DFT results

We ran r²SCAN on C15 Rh2La (Fd-3m) and found that its volume is 18.7 Å³/atom. In the lab, it shows a volume of 18.49 Å³/atom (diffraction).
We ran PBEsol on ScAlN2 (P4/mmm) and found that its volume is 9.9 Å³/atom.